First-principles data

Compound	Symmetry	System	Method	Remark	Result	measured
Ta3Pd	Cmmm	-	PET-OMat-S (machine-learned potential)	-	VRH shear modulus G 58.46 GPa; aggregate Young's modulus Y (VRH) 159.3 GPa; polycrystalline Poisson's ratio ν (Hill average) 0.362; longitudinal sound speed in the polycrystalline material 4.178 km s⁻¹; speed of sound (shear waves, polycrystal) 1.942 km s⁻¹; Debye temperature from elastic constants 251.3 K	-
wurtzite cadmium(II) sulfide	-	under uniaxial strain of -2% in the [11-20] direction	DFT (PBEsol)	without LO-TO splitting	top zone-centre optical mode 298 cm-1	CdS (F-43m): highest zone-centre phonon = 246 cm⁻¹ (film, 4.1 nm, 100 K, in situ resonant Raman)
tetragonal VRuCo2	P4/mmm, No. 123	-	hybrid DFT (HSE06)	-	calculated Eg 0.00 eV	-
SbAsN6	R3	-	r2SCAN-L	doubtful	electron effective mass 0.96 m_0	-
CaTlAlS4	Cmcm	on the lattice of CaInAlS4	DFT-LDA	-	calculated Eg 0.70 eV	-
tetragonal Ca2CuNiGe2	P-4m2, No. 115	-	PET-OMat-S (machine-learned potential)	-	E_f -0.49 eV per atom	-
rhombohedral ordered Mg0.8Zn0.2O	R3m, No. 160	-	DFT (PBEsol)	-	cell volume per atom 11.9 Å³ per atom	-
tetragonal FePt2Hg	P4/mmm, No. 123	-	DFT (r2SCAN)	-	density of states N(E) averaged over approximately EF ± 0.2 eV 0.467 states/eV per atom; average vF 5.317 10⁵ m/s; spin polarisation in the vicinity of the Fermi level -56.69 %; largest local magnetic moment (spin contribution) 3.462 μB	-
trigonal CaTlSbBr6	P312, No. 149	-	DFT (PBEsol)	-	incompressibility 15 GPa	-
orthorhombic WTiMo2C4	Pmm2, No. 25	-	DFT (PBEsol)	-	E_f -0.19 eV per atom	-
AgAuAlGaSe4	I-4	-	r2SCAN+rVV10	-	E_f -0.53 eV per atom	-
cubic AgTeF6	Fm-3m, No. 225	+0.8% (111) biaxial strain	DFT (PBEsol)	-	lowest Γ-point phonon frequency excluding acoustic modes (imaginary reported as negative) 36.70 cm-1	-